Calculated properties

* orthorhombic Sr$_{3}$Zn$_{6}$Sn$_{3}$PbGe$_{2}$ [#42]: PET-OMat-S (machine-learned potential) ΔH$_{f}$ -0.31 eV atom⁻¹
* cubic Mo$_{6}$RhPd [#200]: MACE-MPA-0 (machine-learned potential) polycrystalline shear modulus in the Voigt-Reuss-Hill approximation 76.69 GPa, polycrystalline Young's modulus (Hill) 209.5 GPa, c$_{11}$ 418.4 GPa, c$_{12}$ 181.9 GPa, c$_{44}$ 57.00 GPa, Poisson's ratio (Voigt–Reuss–Hill average) 0.366
* rhombohedral SnS$_{2}$ [#166], at the lattice parameters of SnSe$_{2}$: rev-vdW-DF2 bulk modulus B$_{0}$ 12 GPa [expt.: SnS2 (berndtite, P-3m1): bulk modulus 29 GPa (single crystal, linear P-V fit to 5 GPa, static compression)]
* NO2 [P-1], at 6 GPa: DFT (LDA) volume per atom 9.2 Å^3/atom [expt.: NO2 (P21/c) at ambient pressure: volume 13.54 Å³/atom (228 K, diffraction)]
* orthorhombic Cu$_{2}$CoSnS$_{4}$ [#42]: DFT-PBEsol net spin moment 0.00 μ_B/atom
* rhombohedral Y$_{2}$IrPd$_{3}$ [#166], under an applied pressure of 12 GPa: HISS DOS within ~0.2 eV of E$_{F}$ 0.532 states/eV per atom
* Hf4CoCu3 [Pmm2]: MVS DOS within ~0.2 eV of E$_{F}$ 0.850 states/eV per atom
* trigonal GaAl$_{3}$B$_{2}$N$_{6}$ [#156], under an applied pressure of 5 GPa: DFT-PBEsol volume per atom 8.9 Å^3/atom